DFT results

1. Cd<sub>4</sub>ZnTe<sub>5</sub> [R3m]: strained cells' levels (r2SCAN, without spin-orbit coupling) deformation potential E<sub>def</sub> of the valence band 2.1 eV
2. ZnNiP<sub>4</sub>O<sub>12</sub> [C2/c]: r2SCAN+U average volume per atom 11.7 A^3/atom [experiment: volume 11.65 Å³/atom (diffraction)]
3. SrSmAlO<sub>4</sub> [I4mm]: r2SCAN formation enthalpy -3.44 eV per atom
4. Ag<sub>2</sub>Au<sub>9</sub>In [C2/m]: r2SCAN bulk modulus B 137 GPa
5. TlScS<sub>2</sub> [P6<sub>3</sub>/mmc]: HSE06 calculated E<sub>g</sub> (direct) 2.68 eV
6. chalcopyrite CuGaTe2 [I-42d], temperature: 600, bands: hse06, doping: 19: r2SCAN's bands fitted to HSE06's (with spin-orbit coupling) HSE06+SOC band gap of the bands used (negative for band overlap) 1.18 eV
7. AlRuO<sub>4</sub> [P2<sub>1</sub>/c]: Boltzmann equation in r2SCAN (remark: without scattering by spins) κ<sub>L</sub>,max/κ<sub>L</sub>,min at 300 K (r2SCAN, BTE) 1.36, lattice thermal conductivity along the least conductive direction at 300 K (BTE, r2SCAN) 23.36 W m⁻¹ K⁻¹, average lattice thermal conductivity at 300 K (r2SCAN) 26.3 W m⁻¹ K⁻¹
8. Ag<sub>4</sub>ZnIn [C2/m]: Meep, on r2SCAN contrast of the reticle's dense line/space pattern 95.6 %, mask-induced best-focus difference between two pitches 14.4 nm
9. Be2GeSiP4 [I-4]: AMSET without the carriers' screening of phonons (r2SCAN's bands fitted to HSE06's, with spin-orbit coupling) relative contribution of polar optical phonons to electron scattering in the pure crystal at 600 K 95 %, AMSET n-type PF_best/PF_worst at 600 K and the optimal doping for the best axis 1.6, AMSET-calculated best-axis power factor (PF) at 600 K, maximized over electron concentration 30.6 μW/(cm K²), electron conductivity σ<sub>n</sub> at 600 K (10¹⁹ electrons/cm³, AMSET) 149 S/cm, electron mobility at n = 10¹⁹ cm⁻³ and 600 K (AMSET) 93 cm²/(V s)
10. CaGaN [P4/nmm], gap: HSE06, wavelength: 193, period: 100, width: 30, height: 150: an index that was given by hand (remark: with an index that was given by hand) wire-grid polarizer extinction ratio at 193 nm 15.7 dB, wire grid polarizer transmission (193 nm) 27 %, index of refraction of the film at 193 nm 1.35, Im(ñ) of the film at 193 nm 1.82
11. Ba<sub>3</sub>Pd<sub>6</sub>Tl<sub>5</sub> [Immm]: r2SCAN ρ 9.92 g cm⁻³, energy relative to competing phases 6 meV/atom, energy of cohesion 3.44 eV per atom, density of states at the Fermi level 0.49 per eV per atom
12. CuVO3 [C2/c]: r2SCAN+U ρ 4.44 g cm⁻³, energy relative to competing phases 38 meV/atom